DFT results

When SbAsO₅ [No. 5] is calculated with r²SCAN+rVV10, the calculated density is 6.31 g/cm3, the decomposition energy ΔE_d (compound minus competing phases) is 125 meV atom⁻¹ and the E_coh per atom is 4.18 eV/atom.
We ran r²SCAN on CsCa₃BiTi₃Ta₂O₁₆ [No. 2] and found that its K_0 is 106 GPa.
We ran r²SCAN+rVV10 on Cs₂PbC₁₄Bi₆ [No. 175] and found that its net magnetic moment μ is 0.0 μ_B/atom.
When BaReSbO₇ [No. 148] is calculated with r²SCAN, the K_0 is 70 GPa.
We ran GGA-PBEsol on Ti₄N₅ [No. 63] and found that its net magnetic moment μ is 0.0 μ_B/atom.
When the (001) surface plane of Hf₃GaSi₂ [No. 63] is calculated with r²SCAN, the surface energy γ is 1.9 J/m².
When the (110) surface plane of ThTiO₄ [No. 88] is calculated with r²SCAN, the surface energy γ is 1.3 J/m².
We ran a fit to the RPA's screening (on r²SCAN's bands) on gamma-Ge3N4 [Fd-3m] and found that its inverse screening length μ is 1.49 Å⁻¹.
We ran r²SCAN+rVV10 on BaSrBiInSeS₄ [No. 36] and found that its calculated density is 5.21 g/cm3, its decomposition energy ΔE_d (compound minus competing phases) is 20 meV atom⁻¹ and its E_coh per atom is 4.17 eV/atom.
We ran r²SCAN on Li₃CuAl₂O₄F₂ [No. 166] and found that its average volume per atom is 9 Å3/atom.
As measured, Sn3O4 (phase not stated) has an optical gap of 2.62 eV (hydrothermally grown microspheres). We ran HSE on Sn₃O₄ [No. 135] and found that its calculated band gap E_g is 2.4 eV.
When RbNaLiCuTe₂ [No. 156] is calculated with HSE06+D3, the calculated minimum direct band gap is 2.21 eV, the calculated band-gap energy (incl. SOC) is 2.00 eV, the calculated density is 4.83 g/cm3 and the decomposition energy ΔE_d (compound minus competing phases) is 20 meV atom⁻¹.
When Cd₈Te₇Se [No. 216] is calculated with r²SCAN+rVV10, the formation energy is -0.5 eV/atom.
We ran r²SCAN on Cs₂Rb₃Sr₂Ta₂O₈F₃ [No. 2] and found that its formation energy is -2.9 eV/atom.
We ran r²SCAN+rVV10 on Ca3C18F2 [P-62m] and found that its average volume per atom is 10 Å3/atom.
When Mg₅Zn₁₄AlO(OH)₂₀F₁₉ [No. 1] is calculated with r²SCAN, the hole self-trapping energy is 1.44 eV and the ε_STH − ε_VBM is 2.99 eV.
When YI [No. 187] (face: (0 0 1)) is calculated with r²SCAN (remark: with most of the surface rearranged), the contribution of {0001} to the surface area of the equilibrium crystal shape (ECS) is 27 %.
When NiPtBe₂ [No. 123] is calculated with r²SCAN, the average volume per atom is 10 Å3/atom.
When the (0001) surface of Ir6InSn2B3 [P-62m] is calculated with RPBE (remark: on (0001), nearest to Ir), the activation barrier E_a for dissociating gaseous H₂ on the surface, calculated with the RPBE functional is 0.49 eV and the RPBE transition-state energy for H₂ dissociation is 0.49 eV.
We ran r²SCAN on Pd4VMo7N6 [P-6m2] and found that its formation energy is -0.5 eV/atom.
We ran r²SCAN on the (100) surface plane of Nb₆AgBi [No. 200] (remark: on the Nb side of (100), next to Nb) and found that its H₂O dissociated-state energy with the fragments next to each other (r2SCAN meta-GGA) is -2.46 eV.
We ran r²SCAN+rVV10 on the (0001) surface plane of CsAlTaSi₂N₅ [No. 143] and found that its surface energy γ is 0.1 J/m².
We ran r²SCAN on RbAgHfTe₂S [No. 11] and found that its K_0 is 30 GPa.
Experimentally, YAu2 (I4/mmm) has a formation enthalpy of -253.8 kJ/mol (high-temperature direct synthesis calorimetry). When YAu₂ [No. 139] is calculated with r²SCAN, the formation energy is -0.9 eV/atom.
When LaPrNi₈Ru₂ [No. 21] is calculated with r²SCAN, the K_0 is 148 GPa.
We ran r²SCAN+rVV10 on TiSeS [No. 62] and found that its net magnetic moment μ is 0.0 μ_B/atom.
We ran r²SCAN+rVV10 on Ta₂W₂O₁₁ [No. 5] and found that its net magnetic moment μ is 0.0 μ_B/atom.
We ran r²SCAN+rVV10 on Mo₆AsTe₆Br [No. 148] and found that its formation energy is -0.3 eV/atom.
We ran RPBE against the same mixture relaxed again on K₂B₃C₁₃ [No. 191] (compare: mixture) and found that its ΔE_RPBE vs. competing-phase mixture is 29 meV atom⁻¹.
When Bi₁₂RhTa₂ReO₂₈ [No. 1] is calculated with HSE, the net magnetic moment μ is 0.0 μ_B/atom.
When Cu₂₃Au₇Tl₂ [No. 139] is calculated with r²SCAN, the mean surface energy of the equilibrium morphology is 0.70 J/m², the percentage area of the main crystallographic form in the equilibrium habit is 64 %, the equilibrium morphology flatness is 3.52, the elongation of the Wulff polyhedron is 1, the sphericity Ψ of the equilibrium particle shape is 0.71 and the nanoparticle formation energy (size 5 nm) is 0.109 eV/atom.
When the (112̄0) surface plane of CdInSbTe [No. 160] is calculated with r²SCAN+rVV10, the surface energy γ is 0.5 J/m².